Computed values

Compound  Space group  observed  Functional  Remark  Lattice thermal conductivity anisotropy κ_max/κ_min at 300 K (r2SCAN+U, BTE)  Lattice thermal conductivity along the least conductive direction at 300 K (BTE, r2SCAN+U) [W/(m K)]  Isotropically averaged lattice contribution to the thermal conductivity at 300 K (DFT+U, r2SCAN functional) [W/(m K)]
inverse spinel NiFe2O4  Imma, orthorhombic  NiFe2O4 (Fd-3m): thermal conductivity = 12.3 W/(m K) (polycrystal, 93.3% dense, 300 K, laser flash diffusivity)  Boltzmann equation in r²SCAN+U  without scattering by spins  1.08  27.79  29.1